Sn$_2$SSe$_3$ (#10); r2SCAN+D3(BJ); formation energy: -0.47 eV/atom
CuGaSSe (#9); SevenNet-l3i5 (machine-learned potential); formation energy: -0.53 eV/atom
Nb3In (Pm-3n); PET-MAD-S 1.6 (machine-learned potential); formation energy: -0.06 eV/atom
CdMnCl4 (C2/m), sheet, 1 layer; rev-vdW-DF2; formation energy: -1.14 eV/atom
ZrSnSe$_4$ (#10); PBE+D3(BJ); formation energy: -0.79 eV/atom
Li$_2$GeO$_3$ (#36); MACE-MPA-0+D3(BJ) (machine-learned potential); formation energy: -2.18 eV/atom
In$_3$GaPAs$_3$ (#6); PET-OMat-S (machine-learned potential); formation energy: -0.25 eV/atom
YGa$_2$ (#191); DFT-PBEsol (remark: doubtful: it includes the strain energy of another functional's geometry); formation energy: -0.71 eV/atom [expt.: formation enthalpy -204.3 kJ/mol (powder, high-temperature direct synthesis calorimetry)]